First-principles data

barium copper sulfur fluoride [P4/nmm, No. 129], on the r2SCAN structure; PBE0; theoretical band gap: 3.5 eV [lab value: band gap = 3.2 eV (298 K, bulk sample, undoped)]
monoclinic silver orthovanadate; HSE06+D3; theoretical least direct gap: 2.51 eV
hcp magnesium metal; PBE+D3; volume: 22 Å³ per atom [lab value: volume = 23.24 Å³/atom (diffraction)]
Heusler InMnCu2; vdW-DF2; net moment: 0.9 μB per atom [lab value: saturation moment per atom = 1.01 μB (L2_1 (Heusler), per Mn atom, from saturation magnetisation at 0 K, magnetic measurements)]